Computed values

- AlGaN₂Ti₄ (P6̄m2): HSE06 hybrid DFT calculated E_g 0.00 eV
- Hg₃S₂Te (C2): HSE06 hybrid DFT calculated E_g 1.38 eV
- BeCd₃Se₄ (P4̄3m): r2SCAN meta-GGA calculated E_g 1.63 eV
- Ca₃Hf₄O₁₂Sr (Pm): r2SCANh calculated E_g 5.87 eV
- Ca₅FO₁₂P₃ (P6₃/m): r2SCAN meta-GGA calculated E_g 6.41 eV
- O₈Sr₃V₂ (Cmce): HSE06 hybrid DFT calculated E_g 5.15 eV [experiment: O8Sr3V2 (R-3m): band gap 3.45 eV (powder, 295 K, UV-visible diffuse reflectance)]
- Ba₇Mo₄O₁₉ (C2/m): r2SCANh calculated E_g 3.35 eV
- SiTe₄Zn₂ (I4̄2m): HSE06 hybrid DFT calculated E_g 2.03 eV
- InNOZn (P3m1): evGW0 calculated E_g 1.08 eV
- Na₄O₅Te (P1̄): HSE06 hybrid DFT calculated E_g 4.02 eV
- SrSn3Te4 (P4/mmm): r2SCAN+rVV10 calculated E_g 0.37 eV
- LaWN3 (R3c): HSE06 hybrid DFT calculated E_g 1.95 eV [experiment: band gap 1.2 eV (powder)]